Simulation summary

tetragonal HfZrTiGeO$_8$ (I-4), uniaxial strain ∥ [001]: -1.5% by optB88-vdW => theoretical minimum direct band gap 3.370 eV
tetragonal In$_3$SbP$_2$ (I-4m2), under biaxial strain of -0.5% in the (110) plane by r²SCAN => theoretical minimum direct band gap 0.327 eV
Ge2N2O (Cmc21), +1.2% uniaxial strain along [001] by PBEsol => theoretical minimum direct band gap 2.635 eV
orthorhombic LaHfNO$_2$ (Pmma) by B3LYP => theoretical minimum direct band gap 2.765 eV; vs measured: LaHfNO2 (Pnma): band gap = 3.35 eV
InGaAl4N6 (Cm) by PBEsol => theoretical minimum direct band gap 2.305 eV
KF (Fm-3m), +0.8% biaxial strain in the (001) plane by PBE0@PBE => theoretical minimum direct band gap 9.096 eV; vs measured: unstrained KF (Fm-3m): band gap = 10.8 eV
As$_4$Se$_4$BrClI$_2$, 2D slab, ε = +2.25% along the shortest lattice translation, zero transverse strain by HSEsol => theoretical minimum direct band gap 2.002 eV
tetragonal CdZn$_3$O$_4$ (P-4m2) by PBE0@PBE => theoretical minimum direct band gap 2.541 eV; vs measured: CdZn3O4 (alloy, P63mc): band gap = 2.46 eV (film, near-band-edge luminescence)